DFT results

* rhombohedral SrAg4Sb2 (strontium silver antimonide) [#166], ε_[11-20] = +3%, uniaxial: r²SCAN lattice constant c 25.23 Å, D_calc 7.611 g/cm3, average nearest-neighbour interatomic distance 2.905 Å, shortest Sr–neighbor distance in the first coordination shell 3.372 Å, longest Sr bond length in the first coordination shell 3.847 Å, average lateral strain -1.013 % [experiment: unstrained SrAg4Sb2 (trigonal CaCu4P2-type, R-3m): a = 4.74, c = 25.029 Å (hexagonal setting, X-ray diffraction)]
* rhombohedral FrOsF6 (francium osmium fluoride) [#166], +2% isotropic strain within the (10-10) plane: HSE06 lattice constant c 8.602 Å, D_calc 5.115 g/cm3, average nearest-neighbour interatomic distance 2.047 Å, shortest F–neighbor distance in the first coordination shell 1.880 Å, longest F bond length in the first coordination shell 1.881 Å, strain perpendicular to the (10-10) plane -1.201 %
* rhombohedral Ga4BAs5 [#160], ε_[11-20] = -0.5%, uniaxial: r²SCAN lattice constant c 47.90 Å, D_calc 5.279 g/cm3, average nearest-neighbour interatomic distance 2.331 Å, shortest Ga–neighbor distance in the first coordination shell 2.407 Å, longest Ga bond length in the first coordination shell 2.450 Å, average lateral strain 0.111 %
* tetragonal Ag-Cu-Ga compound AgCuGa4 [#123]: r²SCAN (remark: doubtful) lattice constant c 6.337 Å
* trigonal B2NP [#156], +1% isotropic strain within the (10-10) plane: HSE06 lattice constant c 4.890 Å, D_calc 3.139 g/cm3, average nearest-neighbour interatomic distance 1.690 Å, shortest N–neighbor distance in the first coordination shell 1.601 Å, longest N bond length in the first coordination shell 1.748 Å, strain perpendicular to the (10-10) plane -0.301 %
* rhombohedral TlTaF6 (thallium tantalum fluoride) [#166]: HSE06 (remark: doubtful) lattice constant c 8.252 Å
* monoclinic PS2 [#5]: rVV10 (remark: doubtful) lattice constant c 11.57 Å, lattice angle β of the conventional cell 124.9 °
* BeNaAgSiSe4 [I-4], -0.8% uniaxial strain along [110]: r²SCAN lattice constant c 9.744 Å, D_calc 4.380 g/cm3, average nearest-neighbour interatomic distance 2.367 Å, shortest Ag–neighbor distance in the first coordination shell 2.727 Å, longest Ag bond length in the first coordination shell 2.748 Å, average lateral strain 0.376 %
* tetragonal Ta-Pt compound Ta7Pt [#139], ε_[100] = -1.5%, uniaxial: r²SCAN lattice constant c 13.24 Å, D_calc 17.42 g/cm3, average nearest-neighbour interatomic distance 2.796 Å, shortest Pt–neighbor distance in the first coordination shell 2.813 Å, longest Pt bond length in the first coordination shell 2.846 Å, average lateral strain 0.537 %
* β-HfNBr [#166]: r2SCAN+D3(BJ) (remark: doubtful) lattice constant c 29.34 Å [experiment: a = 3.61, c = 29.294 Å (single crystal, single-crystal X-ray diffraction)]
* tetragonal MgFeNi2C (magnesium iron nickel carbide) [#123], ε_[100] = -0.5%, uniaxial: PBEsol lattice constant c 3.706 Å, D_calc 6.587 g/cm3, average nearest-neighbour interatomic distance 2.025 Å, shortest Mg–neighbor distance in the first coordination shell 2.641 Å, longest Mg bond length in the first coordination shell 2.670 Å, average lateral strain 0.100 %
* rhombohedral Li2NaInCl6 (lithium sodium indium chloride) [#146], -2.4% isotropic strain within the (10-10) plane: HSE06 lattice constant c 17.65 Å, D_calc 2.778 g/cm3, average nearest-neighbour interatomic distance 2.500 Å, shortest Na–neighbor distance in the first coordination shell 2.675 Å, longest Na bond length in the first coordination shell 2.925 Å, strain perpendicular to the (10-10) plane 2.163 %
* tetragonal NaH2N [#113], -0.5% isotropic strain within the (001) plane: HSE06+D3 (remark: doubtful: two programs disagree under rVV10) lattice constant c 4.142 Å
* tetragonal Nb-Mo compound Nb5Mo3 [#123], +2% isotropic strain within the (100) plane: r²SCAN lattice constant c 13.27 Å, D_calc 8.957 g/cm3, average nearest-neighbour interatomic distance 2.793 Å, shortest Mo–neighbor distance in the first coordination shell 2.782 Å, longest Mo bond length in the first coordination shell 2.827 Å, strain perpendicular to the (100) plane -1.348 %
* tetragonal Rb2NaInF6 (rubidium sodium indium fluoride) [#87], +1.2% isotropic strain within the (110) plane: PBEsol lattice constant c 8.803 Å, D_calc 4.215 g/cm3, average nearest-neighbour interatomic distance 2.280 Å, shortest In–neighbor distance in the first coordination shell 2.076 Å, longest In bond length in the first coordination shell 2.089 Å, strain perpendicular to the (110) plane -0.690 %
* triclinic In2P2S2Te5Se [#1], ε_[010] = -0.5%, uniaxial: r²SCAN (remark: doubtful: two programs disagree under PBEsol) lattice constant c 8.793 Å
* Hg4SnS4Te [R3m]: r²SCAN (remark: doubtful: two programs disagree under PBEsol) lattice constant c 49.10 Å
* tetragonal K2CaCdSb2 (potassium calcium cadmium antimonide) [#115], ε_[100] = -1.2%, uniaxial: HSE06 lattice constant c 8.445 Å, D_calc 3.771 g/cm3, average nearest-neighbour interatomic distance 3.254 Å, shortest K–neighbor distance in the first coordination shell 3.653 Å, longest K bond length in the first coordination shell 3.913 Å, average lateral strain 0.264 %
* rhombohedral Al4C3, +0.75% isotropic strain within the (11-20) plane: r²SCAN lattice constant c 25.11 Å, D_calc 2.955 g/cm3, average nearest-neighbour interatomic distance 1.969 Å, shortest C–neighbor distance in the first coordination shell 1.925 Å, longest C bond length in the first coordination shell 2.188 Å, strain perpendicular to the (11-20) plane -0.360 % [experiment: unstrained Al4C3 (D7_1 type, R-3m): a = 3.33, c = 24.98 Å; unstrained Al4C3 (hexagonal, R-3m): density 2.95 g/cm³ (298 K)]
* tetragonal In2AlBN4 [#82], ε_[110] = -1%, uniaxial: r²SCAN lattice constant c 8.574 Å, D_calc 6.034 g/cm3, average nearest-neighbour interatomic distance 1.786 Å, shortest In–neighbor distance in the first coordination shell 2.147 Å, longest In bond length in the first coordination shell 2.193 Å, average lateral strain 0.302 %
* trigonal CsKPF6 [#156]: PBEsol (remark: doubtful) lattice constant c 5.457 Å
* tetragonal LaFe2Ge2 (lanthanum iron germanide) [#139], ε_[100] = +0.8%, uniaxial: r²SCAN lattice constant c 10.08 Å, D_calc 7.635 g/cm3, average nearest-neighbour interatomic distance 2.506 Å, shortest Fe–neighbor distance in the first coordination shell 2.322 Å, longest Fe bond length in the first coordination shell 2.331 Å, average lateral strain -0.251 % [experiment: unstrained LaFe2Ge2 (CeAl2Ga2 type, I4/mmm): a = 4.11, c = 10.581 Å]
* trigonal RbCdBiF6 (rubidium cadmium bismuth fluoride) [#149]: r²SCAN (remark: doubtful: two programs disagree under PBEsol) lattice constant c 5.700 Å
* hexagonal AlB2 (aluminum boride) [#191], ε_[11-20] = +2.4%, uniaxial: r²SCAN lattice constant c 3.267 Å, D_calc 3.119 g/cm3, average nearest-neighbour interatomic distance 1.941 Å, shortest B–neighbor distance in the first coordination shell 1.725 Å, longest B bond length in the first coordination shell 1.757 Å, average lateral strain -0.112 % [experiment: unstrained AlB2 (P6/mmm): a = 3.005, c = 3.245 Å; unstrained AlB2 (hexagonal, P6/mmm): density 3.19 g/cm³ (X-ray)]
* tetragonal La2Zn2PSbO2 [#99], ε_[100] = +3%, uniaxial: r²SCAN lattice constant c 9.180 Å, D_calc 6.140 g/cm3, average nearest-neighbour interatomic distance 2.463 Å, shortest La–neighbor distance in the first coordination shell 2.369 Å, longest La bond length in the first coordination shell 2.427 Å, average lateral strain -0.750 %
* tetragonal Cs2BiOF5 [#107]: HSE06 (remark: doubtful: two programs disagree under PBEsol) lattice constant c 9.897 Å
* trigonal Au3PO4 [#164]: r2SCAN+D3(BJ) (remark: doubtful: two programs disagree under rVV10) lattice constant c 5.167 Å
* monoclinic ZrMo2O8 (zirconium molybdenum oxide) [#12]: r2SCAN+D3(BJ) (remark: doubtful: two programs disagree under rVV10) lattice constant c 5.494 Å
* tetragonal Mn-Sn compound MnSn2 [#140]: r²SCAN (remark: doubtful: the k-mesh, or the interpolation on it, may be too coarse) lattice constant c 5.497 Å, D_calc 7.720 g/cm3, average nearest-neighbour interatomic distance 2.833 Å, mean bond length at the Mn site for 10-fold coordination 2.850 Å [experiment: a = 6.65, c = 5.43 Å (CuAl2 type (C16))]
* delafossite YCuO2 [R-3m], +1% uniaxial strain along [11-20]: r²SCAN lattice constant c 16.96 Å, D_calc 4.976 g/cm3, average nearest-neighbour interatomic distance 1.926 Å, shortest Y–neighbor distance in the first coordination shell 2.280 Å, longest Y bond length in the first coordination shell 2.290 Å, average lateral strain -0.242 % [experiment: unstrained YCuO2 (delafossite, R-3m): a = 3.533, c = 17.136 Å]
* trigonal Se, -2.25% isotropic strain within the (10-10) plane: HSE06+D3 lattice constant c 4.790 Å, D_calc 4.488 g/cm3, average nearest-neighbour interatomic distance 2.342 Å, shortest Se–neighbor distance in the first coordination shell 2.341 Å, longest Se bond length in the first coordination shell 2.343 Å [experiment: unstrained Se (grey hexagonal, P3121): a = 4.366, c = 4.959 Å; unstrained Se (hexagonal chains, P3121): density 4.81 g/cm³ (298 K)]
* rhombohedral CNH6F [#160]: r2SCAN+D3(BJ) (remark: doubtful) lattice constant c 13.03 Å